Computed values

* PdCo3 (space group P-3m1): DFT (PBEsol) unit-cell edge length a 2.560 Å, lattice constant c 32.68 Å, density 10.14 g cm⁻³, average nearest-neighbor distance 2.474 Å, distance from cobalt to the closest atom in its first coordination shell 2.412 Å, longest Co bond length in the first coordination shell 2.619 Å
* Ti2V2AlN3 (space group P63mc), at 8 GPa: DFT (PBE) unit-cell edge length a 2.926 Å, lattice constant c 22.66 Å, density 5.271 g cm⁻³, average nearest-neighbor distance 2.113 Å, distance from titanium to the closest atom in its first coordination shell 2.008 Å, longest Ti bond length in the first coordination shell 2.109 Å
* zinc-blende HgSe: DFT (PBEsol) unit-cell edge length a 6.146 Å, density 7.999 g cm⁻³, average nearest-neighbor distance 2.661 Å, distance from selenium to the closest atom in its first coordination shell 2.661 Å, longest Se bond length in the first coordination shell 2.661 Å [experimental value: a = 6.085 Å (zincblende, 293 K), density 8.266 g/cm³ (tiemannite)]
* Cu3Pt2Co3 (space group P-4m2), +2.25% uniaxial strain along [001]: DFT (PBEsol) unit-cell edge length a 3.611 Å, lattice constant c 7.436 Å, density 12.98 g cm⁻³, average nearest-neighbor distance 2.553 Å, distance from platinum to the closest atom in its first coordination shell 2.553 Å, longest Pt bond length in the first coordination shell 2.626 Å